Compound  Symmetry  System  experimental value  Functional  Remark  Average volume per atom [Å^3/atom]
PdCoOS  R3m, no. 160  ε_biax = +1% in the (11-20) plane  -  PBE  -  13.4
Cd3SeTe2  P3m1, no. 156  P3m1 atomic arrangement with 17% mixed pairs  -  bond-order (force field)  -  31.8
TaNbO4  Cmmm, no. 65  at 2.5 GPa  -  MACE-MPA-0 (machine-learned potential)  -  12.0
fresnoite (Ba2TiSi2O8)  -  ε_biax = +1.5% in the (001) plane  unstrained Ba2TiSi2O8 (P4bm): volume = 14.57 Å³/atom (diffraction)  r²SCAN  -  14.9
HfZrS4  P-1, no. 2  C2/m atomic arrangement with 33% mixed pairs  -  r²SCAN+D3(BJ)  -  22.4
Ta2NbC3  P-6m2, no. 187  uniaxial strain ε = -2% along [0001]  -  PET-MAD-S 1.6 (machine-learned potential)  -  12.8
zinc-blende cuprous iodide  -  at 2 GPa  CuI (F-43m) at ambient pressure: volume = 29.08 Å³/atom (diffraction)  PET-OMAD-S+D3(BJ) (machine-learned potential)  -  24.5
lead zirconate titanate 50/50  Fm-3m, no. 225  -  -  r²SCAN  -  13.3
rock-salt SnS  Fm-3m  -  volume = 24.39 Å³/atom (diffraction)  WC  -  24.1
CuInSSe  R3m, no. 160  -  -  PET-OMat-S (machine-learned potential)  -  19.3
Sc2Ge2Se5  P-3m1, no. 164  -  -  LDA  -  22.2
Cr2Sb2Fe2O9  P2_1/c, no. 14  -  -  PBE+U  -  13.7
W6GaAl  Pm-3  -  -  PET-MAD-S 1.6 (machine-learned potential)  -  15.4
W5Ni  Cmmm, no. 65  at 7.5 GPa  -  RPBE  -  15.3
Mg5CuO6  C2/m  -  -  SevenNet-0 (machine-learned potential)  -  9.7
PdNi3Ge2Si2  Pm  -1% uniaxial strain along [100]  -  PBE  -  13.7
caesium lead iodide  I4/mcm, no. 140  -  CsPbI3 (Pnma): volume = 44.51 Å³/atom (295 K, diffraction)  AM05  -  48.9
Mn2CoFe  P4/mmm  -  -  LDA  -  10.5
beta-trisilicon tetranitride  -  ε_biax = +2% in the (0001) plane  unstrained Si3N4 (P63/m): volume = 10.42 Å³/atom (diffraction)  GFN1-xTB (tight binding)  -  11.7
Cd2MgBr6  P-3m1, no. 164  -  -  WC  -  27.5
Bi5Sb3  R3m  -1.6% uniaxial strain along [11-20]  -  r²SCAN  -  34.9
SnGeO4  F-43m, no. 216  -  -  r²SCAN  -  24.7
Sb3TeSe2  P-3m1, no. 164  -  -  PBE+D3(BJ)  -  28.1
HfTiV2N4  P2/m, no. 10  -  -  GFN1-xTB (tight binding)  doubtful: it relaxed to a cell whose proportions differ from the given one's by over 8%  8.6
AgBiCrMoO8  I-4, no. 82  ε_biax = -1% in the (110) plane  -  CHGNet 0.3.0 (machine-learned potential)  -  13.4
rhombohedral elemental bismuth  R-3m, no. 166  uniaxial strain ε = -3% along [1-100]  unstrained Bi (R-3m): volume = 34.99 Å³/atom (4 K, diffraction)  AM05  -  34.5
t-elemental selenium  -  -  volume = 27.10 Å³/atom (diffraction)  PET-OMat-S+D3(BJ) (machine-learned potential)  -  25.3
cristobalite-type boron arsenate  -  ε_biax = -0.75% in the (110) plane  unstrained BAsO4 (I-4): volume = 11.26 Å³/atom (diffraction)  PBEsol  -  11.5
Pb3ZrHf2O9  Cmmm  -  -  PBEsol  -  14.0
Sr2HfTiO6  P4/mmm, no. 123  at 9 GPa  -  PBE  -  12.6
TaNb3O8  C2/m, no. 12  uniaxial strain ε = -1% along [100]  -  MACE-MPA-0 (machine-learned potential)  -  12.2
C15 ZrMo2  -  -  volume = 18.15 Å³/atom (diffraction)  PBEsol  -  17.8